formula; space group; case; theory; remark; result; experiment
chalcopyrite CuBS2; -; +1.6% isotropic strain within the (100) plane; HSE06; -; "cell parameter along the c axis 9.091 Å; ρ_calc 4.004 g/cm³; average nearest-neighbor distance 2.034 Å; shortest S–neighbor distance in the first coordination shell 1.943 Å; longest S–X distance (X = first-shell neighbor) 1.954 Å; strain perpendicular to the (100) plane -1.504 %"; unstrained CuBS2 (I-42d): a = 5.044, c = 8.947 Å (powder X-ray diffraction)
Ti5ScN6; C2/m, no. 12; pressurized to 4 GPa; PET-MAD-S 1.6 (machine-learned potential); -; atomic volume 9.7 A^3/atom; -
Ni4PdCo3; Cm, no. 8; -; PET-OMat-S (machine-learned potential); -; atomic volume 11.4 A^3/atom; -
TiZr2CN2; P3m1, no. 156; shear strain of +2.4% between the [0001] and [1-100] directions; BLYP; -; DOS near EF (about ±0.2 eV) 0.337 states/eV per atom; -
AuNi; Pm-3m, no. 221; in the unit cell of PdAu; PBEsol; -; calculated energy band gap 0.00 eV; -
NbS; P-6m2, no. 187; +2% biaxial strain in (10-10), no Poisson relaxation; HSE06; -; calculated energy band gap 0.00 eV; -
ZnRuBa2O6; Fm-3m, no. 225; -; HSE06; not the ground state; E_f -1.80 eV/atom; -
GeC; P3m1, no. 156; -; HISS; -; calculated minimum vertical band gap 4.914 eV; -
ScGe2SbTe5; P3m1, no. 156; pressurized to 3 GPa; LDA; doubtful: the gap is so narrow that the bands may be inverted; directionally averaged hole effective mass (harmonic mean) 0.086 mₑ; -
Fe3Si4; C2/m, no. 12; ISPIN = 1; r2SCAN; -; calculated energy band gap 0.00 eV; -
AuCoLa2C; P4/mmm, no. 123; -; HSE06; -; "C33 289.5 GPa; C44 22.11 GPa; νH 0.320; longitudinal sound velocity vl (polycrystalline) 4.230 km s⁻¹; vt (polycrystal) 2.178 km s⁻¹; Debye temperature derived from elastic moduli 263.9 K"; -
Ru6NbSi5; Cmmm, no. 65; -; HSE06; -; atomic volume 12.9 A^3/atom; -
B2PSb; P3m1, no. 156; -; PBEsol; -; atomic volume 14.6 A^3/atom; -
C6H15Cl3CuN2O; Pna2_1, no. 33; pressurized to 1.5 GPa; r2SCAN+D3(BJ); -; magnetic moment per atom 0.04 μB/atom; -
Ag8Au; I4/mmm, no. 139; +1.5% isotropic strain within the (001) plane; GFN1-xTB (tight binding); -; "strain energy 1.321 meV atom⁻¹; mean in-plane stress (negative in compression) 0.822 GPa"; -
RhFe4Nb; F-43m, no. 216; tetrahedral spin order; WC; -; "DOS near EF (about ±0.2 eV) 1.490 states/eV per atom; maximum local spin moment 1.538 μB; energy relative to the FM-initialized state 149.9 meV per Fe atom"; -
LaAu5S4; P-1, no. 2; -; PET-MAD-S 1.6 (machine-learned potential); -; "GH 10.57 GPa; VRH-averaged elastic modulus E 28.32 GPa; νH 0.339; longitudinal sound velocity vl (polycrystalline) 2.226 km s⁻¹; vt (polycrystal) 1.098 km s⁻¹; Debye temperature derived from elastic moduli 127.8 K"; -
Ba2SrSn2O7; I4/mmm; at 10 GPa; MS-PBEl; -; CBM effective mass 0.38 mₑ; -
eriochalcite (H4CuO2Cl2); -; pressurized to 5 GPa; TASK; doubtful; directionally averaged hole effective mass (harmonic mean) 3.065 mₑ; -
SnZn2GeN4; Pmn2_1, no. 31; -; HSE06; -; calculated energy band gap 2.01 eV; -
L12 Co3Al; -; +3% isotropic strain within the (001) plane; PBEsol; -; "ρ_calc 7.727 g/cm³; average nearest-neighbor distance 2.460 Å; shortest Co–neighbor distance in the first coordination shell 2.460 Å; longest Co–X distance (X = first-shell neighbor) 2.569 Å; strain perpendicular to the (001) plane -5.894 %"; -
Ba6Se4S; C2/m; -1% biaxial strain in the (100) plane; PET-OMat-S (machine-learned potential); -; atomic volume 39.1 A^3/atom; -
C6H15N3O7; P2_1, no. 4; pressurized to 3 GPa; HSE06+D3(BJ); without LO-TO splitting; maximum zone-center phonon frequency (no LO-TO splitting) 3506 cm⁻¹; -
In2SnGeP4; Fmm2, no. 42; +1.5% isotropic strain within the (001) plane; HSE06; -; DOS near EF (about ±0.2 eV) 0.061 states/eV per atom; -